First-principles data

Calculations on BaSr2Sb2 (space group P-3m1) with DFT (LDA) (remark: without LO-TO splitting) yield a top zone-centre optical mode of 131 cm^-1.

Calculations on InGaAl2N4 (space group P-42m) with DFT-HSE06 yield a calculated Eg^dir of 3.119 eV.

Calculations on Cd4Se3Te (space group Cm) with DFT-PBEsol yield a mean atomic volume of 29.6 A^3/atom.

Calculations on CaCu2AlS4 (space group I-42m) with DFT-HSE06 yield a calculated Eg of 0.00 eV.

With DFT-r2SCAN, we obtain for Cd6ZrO8 (space group Fm-3m) a conduction-band effective mass of 0.21 m_0.

Calculations on In3Ga2AlN6 (space group P3m1) with PET-MAD-S 1.6 (machine-learned potential) (remark: without LO-TO splitting) yield a top zone-centre optical mode of 781 cm^-1.

With DFT-HSE06, we obtain for Ag2HgSiSe4 (space group Pmn2_1) a calculated Eg^dir of 1.039 eV.

With SevenNet-l3i5 (machine-learned potential), we obtain for CdTl4P4S (space group R3m) (at 1 GPa) a lowest zone-centre optic mode frequency (negative when imaginary) of 25.21 cm^-1.

With AM05, we obtain for Y3Zn2Ga (space group P-3m1) a mean density of states in a window of roughly ±0.2 eV centred on EF of 0.894 states/eV per atom.

Calculations on B4PAsSb2 (space group I-42m) (+3% biaxial strain in the (001) plane, other dimensions held) with DFT-PBEsol yield a calculated Eg^dir of 0.710 eV.

Calculations on ZrFe3Co2 (space group Imm2) with DFT-r2SCAN yield an average distance d_avg from Fe to the 6 nearest atoms of 2.542 Å.

With DFT-r2SCAN, we obtain for TiPtNiZn (space group I-4m2) (-0.75% uniaxial strain along [100]) (remark: without LO-TO splitting) a top zone-centre optical mode of 280 cm^-1.

With DFT-PBEsol, we obtain for Nb7Ta (space group I4/mmm) (remark: without LO-TO splitting) a top zone-centre optical mode of 219 cm^-1.

With PET-OMat-S (machine-learned potential), we obtain for ZrHf2Mo (space group P4/mmm) a bulk modulus of 99 GPa.

Calculations on BaIr2O6 (space group P-31m) with PET-OMat-S (machine-learned potential) yield an elastic tensor component C44 of 31.79 GPa, a Poisson's ratio (Hill) of 0.328, a polycrystalline longitudinal sound velocity of 4.295 km s⁻¹, a speed of sound (shear waves, polycrystal) of 2.171 km s⁻¹ and a Debye temperature from elastic constants of 289.3 K.

Calculations on MgCd3S3Se (space group P3m1) (at 4 GPa) with optB88-vdW (remark: without LO-TO splitting) yield a top zone-centre optical mode of 356 cm^-1.

With DFT-PBEsol, we obtain for Ca2MgTeO6 (space group C2/m) a Debye temperature from elastic constants of 562.8 K.

With r²SCAN+D4, we obtain for InAl4SbAs4 (space group Imm2) (at 6 GPa) a calculated Eg of 0.55 eV.

With DFT-PBEsol, we obtain for YScCTe (space group P-6m2) (on the lattice of YScCSe) a mean density of states in a window of roughly ±0.2 eV centred on EF of 0.204 states/eV per atom.

Calculations on LuSc2S4 (space group C2/m) with PET-OMat-S (machine-learned potential) yield a mean atomic volume of 21.1 A^3/atom.

Calculations on AuBe5-type ZrNi5 (space group F-43m) with rMS-RPBEl yield a near-EF spin polarization of -45.43 % and a max. atomic spin moment ms of 0.657 μ_B.

With PET-OMAD-S (machine-learned potential), we obtain for K2S (space group Fm-3m) a polycrystalline longitudinal sound velocity of 4.248 km s⁻¹, a speed of sound (shear waves, polycrystal) of 2.394 km s⁻¹ and a Debye temperature from elastic constants of 247.5 K.

With DFT (LDA), we obtain for 3R-NbSe2 (+0.5% biaxial strain in the (0001) plane) a mean atomic volume of 20.8 A^3/atom. When unstrained NbSe2 (R3m) is measured, the volume is 21.62 Å³/atom (diffraction).

Calculations on Hg3Zn4Se7 (space group I-4m2) with DFT-r2SCAN yield a calculated Eg of 0.51 eV.